{"formula": "magnesium titanium trioxide (MgTiO₃)", "sg": "R-3c", "xc": "SevenNet-l3i5 (machine-learned potential)", "compression modulus [GPa]": 187, "observed": "MgTiO3 (R-3): bulk modulus 161 GPa (single crystal, high-pressure single-crystal X-ray diffraction)"}
{"formula": "GeO₂Sn", "sg": "Pc", "case": "biaxial ε_∥ = +0.5%, (010) plane", "xc": "hybrid DFT (HSE06)", "theoretical band gap E_g [eV]": 2.43}
{"formula": "CoPd₃Ru₂", "sg": "R32", "xc": "hybrid DFT (HSE06)", "theoretical band gap E_g [eV]": 0.00}
{"formula": "Fe₂Mn", "sg": "Cmcm", "xc": "MS-PBEl", "remark": "doubtful: it includes the strain energy of another functional's geometry", "ΔH_f [eV atom⁻¹]": 0.26}
{"formula": "As₂La₂O₂TiZn", "sg": "P-4m2", "xc": "PET-MAD-S 1.6 (machine-learned potential)", "average volume per atom [A^3/atom]": 19.1}
{"formula": "C₅Mo₆", "sg": "C2/m", "case": "cell parameters taken from Nb₆C₅", "xc": "HISS+SOC", "density of electronic states g(E) within roughly 0.4 eV on either side of the Fermi level [states/eV per atom]": 0.432}
{"formula": "stannite CZGeSe", "sg": "I-42m", "case": "biaxial ε_∥ = -1%, (100) plane", "xc": "hybrid DFT (HSE06)", "average volume per atom [A^3/atom]": 21.9, "observed": "unstrained Cu2ZnGeSe4 (I-42m): volume 21.73 Å³/atom (diffraction)"}
{"formula": "Al₂LaO₆Sc", "sg": "P4/mmm", "case": "under 6 GPa pressure", "xc": "DFT (r2SCAN)", "lattice parameter along the a axis [Å]": 3.670, "lattice parameter c [Å]": 7.327, "density [g/cm^3]": 5.617, "⟨d_NN⟩ [Å]": 1.967, "shortest bond length from O to its first coordination sphere [Å]": 1.770, "longest O–X distance (X = first-shell neighbor) [Å]": 1.893}